Calculated properties

* C, 2D sheet, +1.2% in-plane biaxial strain: DFT-HSE06 (remark: doubtful) work function 4.40 eV
* Pb3Si5 in Pmm2, +1% uniaxial strain along [100]: DFT-PBEsol density of states within about 0.2 eV of the Fermi level 0.259 states/eV per atom, energy relative to the unstrained cell 0.270 meV/atom, uniaxial stress, positive in tension 0.409 GPa
* hexagonal ordered Pd2Si0.25Ge0.75 in P-6m2: SevenNet-l3i5 (machine-learned potential) lowest optical phonon at the zone centre (negative if imaginary) 39.17 cm⁻¹
* nickeline (NiAs) in P63/mmc, +1% biaxial strain in the (10-10) plane: PW91 density of states within about 0.2 eV of the Fermi level 0.553 states/eV per atom, mean Fermi velocity 5.507 10⁵ m/s
* rhombohedral MgN2Sn in R3m: PET-OMAD-S (machine-learned potential) elastic constant C44 45.48 GPa
* monoclinic PtTe4Ti in P2/m: r²SCAN+rVV10 density of states within about 0.2 eV of the Fermi level 0.453 states/eV per atom, spin polarisation near the Fermi level 38.23 %, largest spin moment on one atom 0.241 μB
* trigonal AlLaO3 in P3m1: DFT-PBEsol formation energy -2.78 eV/atom [experiment: La2Al2O6 (R-3c): formation enthalpy = -3588 kJ/mol (298 K)]
* ordered W0.5Mo0.5S2, 2D sheet, uniaxial strain ε_xx = +1.5%, x ∥ shortest lattice vector: DFT-PBEsol (remark: doubtful) hole mass (harmonic mean over directions) 0.482 m_e
* orthorhombic IrO4Ti in Cmmm, ε_[001] = +1.5%, uniaxial: DFT (LDA) theoretical band gap 0.00 eV
* PtS2Se2Zr, 2D sheet: WC (remark: doubtful) ionization potential 5.91 eV
* delafossite AlAuO2 in R-3m: DFT-r2SCAN theoretical band gap 0.90 eV
* 6H-CSi in P63mc: DFT-PBEsol volume 10.3 Å³/atom [experiment: volume = 10.36 Å³/atom (6-layer polytype, diffraction)]
* LuFe2B2C in I4/mmm: DFT-PBEsol volume 10.5 Å³/atom
* cubic K2N6NiO12Sr in Fm-3, at p = 4.5 GPa: DFT-r2SCAN largest spin moment on one atom 1.446 μB
* rhombohedral GeSb2Te4 in R3m: r²SCAN+rVV10 formation energy -0.10 eV/atom [experiment: GeSb2Te4 (phase not stated): formation enthalpy = -92 kJ/mol, or -0.136 eV/atom]
* monoclinic MnNaO2 in P2/c, -1.6% biaxial strain parallel to (010): DFT-PBEsol theoretical band gap 1.20 eV
* InGaAl4As6 in P3m1: DFT-PBEsol electron effective mass 0.07 m_e
* monoclinic ordered Ge1.5Sn1.5N4 in Pm, ε_[001] = +1%, uniaxial: DFT-PBE electron effective mass 0.13 m_e
* cubic ordered Mg0.75Zn0.25O in Pm-3m: SevenNet-0 (machine-learned potential) longitudinal speed of sound in a polycrystal 7.753 km/s, transverse speed of sound in a polycrystal 4.359 km/s, elastic Debye temperature 675.0 K
* monoclinic ordered ZnSe0.75Te0.25 in Cm: PET-MAD-S 1.6 (machine-learned potential) lowest optical phonon at the zone centre (negative if imaginary) 51.42 cm⁻¹
* rhombohedral K2NbO6Ta in R3m: PW91 volume 13.2 Å³/atom
* hexagonal ordered Si0.5Ge0.5 in P63mc, under +1.5% shear between [11-20] and [1-100]: DFT-PBE mean distance to the nearest neighbour 2.418 Å, shortest distance from Ge to its first shell of neighbours 2.419 Å, longest distance from Ge to its first shell of neighbours 2.454 Å
* hexagonal O2Sn in P6222: HSE06@PBE theoretical smallest direct gap 3.807 eV [experiment: O2Sn (P42/mnm): band gap = 3.6 eV (n-type)]
* orthorhombic ordered Si0.5Ge0.5O2 in Cmmm: PET-OMat-S+D3(BJ) (machine-learned potential) bulk modulus 249 GPa